{"compound": "TaNbN2", "space_group": "P-6m2", "method": "GGA-PBEsol", "elastic constant C13 [GPa]": 187.3, "elastic constant C33 [GPa]": 674.0, "elastic constant C44 [GPa]": 221.0}
{"compound": "α-quartz SiO2(0001) surface", "space_group": "P3121", "system": "t_film = 12.7 Å", "method": "GGA-PBE", "electron affinity [eV]": 4.7, "expt.": "SiO2 (phase not stated): electron affinity = 0.9 eV"}
{"compound": "Li3Mg3Hg2", "space_group": "P-6m2", "system": "Hg-site Cu (site 2 of 2), on 1 of 6 sublattice sites", "method": "rSCAN", "remark": "doubtful", "density of states within about 0.4 eV of the Fermi level [states/eV per atom]": 0.322}
{"compound": "GeSb2Te4", "space_group": "R-3m", "system": "neutral vacancy on the Te sublattice (next to 3 Ge and 3 Te), 28 atoms per supercell", "method": "GGA-PBEsol", "density of states within about 0.4 eV of the Fermi level [states/eV per atom]": 0.525}
{"compound": "YCo3Ni2", "space_group": "Cmmm", "method": "GGA-PBE", "remark": "doubtful: it includes the strain energy of another functional's geometry", "formation energy [eV per atom]": -0.2}
{"compound": "Ta2W(1 0 0) surface", "space_group": "Fmmm", "system": "t_film = 6.4 Å", "method": "GGA-PBEsol", "density of states within about 0.2 eV of the Fermi level [states/eV per atom]": 1.435}
{"compound": "TlGaSeTe", "space_group": "R3m", "system": "2D sheet, 3L", "method": "r2SCAN+D3(BJ)", "remark": "doubtful", "electron affinity [eV]": 3.8}
{"compound": "IrAgSi2", "space_group": "Pmn21", "system": "Co substituting for Ir, 12.5% Co", "method": "PW91", "density of states within about 0.4 eV of the Fermi level [states/eV per atom]": 0.358}
{"compound": "MoS2", "system": "neutral vacancy on the S sublattice in a sheet, in-plane biaxial strain ε = -2.4%, 36-atom cell, S-rich limit", "method": "RPBE", "remark": "doubtful: it includes the strain energy of another functional's geometry", "formation energy [eV]": 2.1}
{"compound": "MoSeTe", "space_group": "P63mc", "system": "2D sheet, 3L", "method": "PBE+D3(BJ)", "calculated smallest direct gap [eV]": 0.330}
{"compound": "YScN2(0 1 0) surface", "space_group": "C2/m", "system": "t_film = 5.0 Å", "method": "LDA", "calculated smallest direct gap [eV]": 0.268}
{"compound": "BAlP2", "space_group": "P-4m2", "system": "Al-site Hg, on 1 of 8 sublattice sites", "method": "GGA-PBEsol", "substitution energy [eV]": 1.9}
{"compound": "ilmenite-type LiTaO3", "space_group": "R-3", "system": "(11-20) surface, 10.5 Å film", "method": "HSE06@PBE", "calculated band gap [eV]": 5.9, "expt.": "bulk LiTaO3 (near-stoichiometric ferroelectric LiTaO3, R3c): optical gap = 4.7 eV (UV-visible-NIR absorption)"}
{"compound": "SrPd2Ge2", "space_group": "I4/mmm", "method": "optB88-vdW", "density of states within about 0.2 eV of the Fermi level [states/eV per atom]": 0.552}
{"compound": "BaCdAsF", "space_group": "P4/nmm", "system": "(100) surface, 8.8 Å film", "method": "PET-MAD-S 1.6 (machine-learned potential)", "surface energy [J/m²]": 0.7}
{"compound": "CuPt-type InGaAs2(11-20) surface", "system": "t_film = 4.2 Å", "method": "PET-OMat-S (machine-learned potential)", "surface energy [J/m²]": 0.4}
{"compound": "TaWSe4", "space_group": "P-6m2", "system": "Se-site Sb (next to 3 W), on 1 of 16 sublattice sites", "method": "PET-OMAD-S (machine-learned potential)", "remark": "doubtful: it includes the strain energy of another functional's geometry", "substitution energy [eV]": 1.6}
{"compound": "Ge3N4", "space_group": "I-43d", "system": "neutral vacancy on the Ge sublattice, 28 atoms per supercell", "method": "LDA", "net spin moment of the cell [μB]": 4, "largest spin moment on one atom [μB]": 0.737}
{"compound": "RbNaClI", "space_group": "P4mm", "system": "(110) surface, 6.5 Å film", "method": "HSE06@PBE", "calculated smallest direct gap [eV]": 4.988}
{"compound": "SrHfTaNbO8", "space_group": "Cm", "method": "HSE06@PBE", "calculated band gap [eV]": 5.0}
{"compound": "Sn2ZnO3", "space_group": "P21/m", "method": "PBE+D3", "electron effective mass [electron masses]": 0.53}
{"compound": "delta′-NbN", "space_group": "P63/mmc", "system": "(10-10) surface, 5.1 Å film", "method": "rev-vdW-DF2", "remark": "doubtful: it includes the strain energy of another functional's geometry", "surface energy [J/m²]": 2.5}
{"compound": "ZrCl4", "space_group": "P2/c", "method": "PBE+D3(BJ)", "static dielectric constant": 6}
{"compound": "GeSi5N8", "space_group": "Pm", "system": "neutral vacancy on the N sublattice (site 1 of 8), 28 atoms per supercell", "method": "GGA-PBE", "mean outward shift of the defect site's first shell of neighbours [Å]": -0.093, "largest shift of a host atom [Å]": 0.435}